The (11-20) face of TlSbTe2 (thallium antimony telluride) (R-3m, no. 166) (film thickness 9.0 Å) was studied in DFT (PBE), where its average distance from each atom to its closest neighbor equals 2.981 angstrom, its distance between the top and bottom atomic planes of the slab equals 6.991 angstrom and its smallest interatomic separation equals 2.843 angstrom.

Hf2S (P63/mmc) was studied in DFT (PBE), where its lattice parameter a equals 3.386 angstrom and its lattice parameter c equals 11.82 angstrom. In experiments on it, a = 3.377, c = 11.851 Å (powder, X-ray diffraction).

Within DFT (PBEsol), a two-dimensional structure of SnZnI2Br4 is found to have an average distance from each atom to its closest neighbor of 2.660 angstrom, a distance between the outermost atomic planes of 3.420 angstrom, a lattice parameter a of 6.795 angstrom, a b of 11.59 angstrom, a mean interatomic distance between bromine and its 2 nearest neighbouring atoms of 2.632 angstrom and a mean interatomic distance between iodine and its 2 nearest neighbouring atoms of 2.803 angstrom.

Within PET-MAD-S 1.6 (machine-learned potential), the (11-20) surface of HgZnSeTe (R3m) (6.5 Å film) is found to have a specific surface energy of 0.3 J m-2.

Within PET-OMAD-S (machine-learned potential), a substitutional Sn dopant in rhombohedral antimony (R-3m, no. 166) (doped at 1 in 32, biaxially strained by +1.5% in the (0001) plane) is found to have an energy of substitution of 0.0 eV.

A two-dimensional structure of Ga6Te2SeS3 was studied in r2SCAN meta-GGA, where its calculated band gap Eg equals 1.9 eV.

B2 cobalt aluminide was studied in DFT (PBEsol), where its lattice parameter a equals 2.830 angstrom. Experimentally, it has a = 2.862 Å (CsCl type).

The neutral vacancy in face-centered cubic gold (relative to the pure elements, supercell of 27 atoms) was studied in EAM (force field), where its E_form equals 1.2 eV. Experimentally, Au (Fm-3m) has a vacancy formation energy of 0.97 eV (mean of at least ten determinations).

A two-dimensional structure of GeS2 (germanium disulfide) (P42/nmc, no. 137) (4 monolayers) was studied in PBE+D3, where its ionization energy equals 5.7 eV.

Within r2SCAN meta-GGA, a (001)-oriented cubic rubidium borohydride surface (F-43m, no. 216) (film thickness 17.4 Å) is found to have an E_vac − E_CBM of 0.5 eV.

perovskite barium stannate was studied in rigid-ion Morse (force field), where its longitudinal sound velocity vl (polycrystalline) equals 6.207 km s⁻¹, its transverse sound velocity vt of the polycrystalline aggregate equals 3.581 km s⁻¹ and its θD^el equals 490.6 K. In experiments on BaSnO3 (Pm-3m), the longitudinal speed of sound is 6150 m/s (cubic perovskite), the transverse speed of sound is 3.81 km/s (at 95% of the theoretical density, at room temperature, by ultrasonic pulse-echo, on a sintered polycrystal) and the Debye temperature is 522 K (polycrystal, 95% dense, from elastic constants, ultrasonic pulse-echo sound speeds).

Ge2As2Te5 (P-3m1) was studied in LDA (VWN), where its calculated max. energy gap near EF equals 0.307 eV and its calculated E_gap (HOMO-LUMO) equals 0.307 eV.